[r2SCAN] BaRu2O5F2 (space group C2): largest atomic magnetic moment = 1.19 μB, saturation magnetization = 0.00 T, energy gain of the FM state over the most stable alternative spin configuration = -252 meV per magnetic atom
[r2SCAN] Ni11Mg (space group No. 123): largest atomic magnetic moment = 0.84 μB, saturation magnetization = 0.65 T, unsigned degree of spin polarisation at E_F = 67 %, energy gain of the FM state over the most stable alternative spin configuration = 40 meV per magnetic atom
[r²SCAN+rVV10] Sr3Fe2O5Cl2 (space group I4/mmm): largest atomic magnetic moment = 3.59 μB, saturation magnetization = 0.00 T, energy gain of the FM state over the most stable alternative spin configuration = -380.5 meV per magnetic atom; vs experiment: ordered moment = 4.4 μB (for Fe, at a low temperature, by neutron diffraction, on a powder)
[r2SCAN] Fe3CuNa2O8 (space group No. 6) (remark: the magnetic order is undecided): largest atomic magnetic moment = 3.79 μB, saturation magnetization = 0.00 T, energy gain of the FM state over the most stable alternative spin configuration = -56 meV per magnetic atom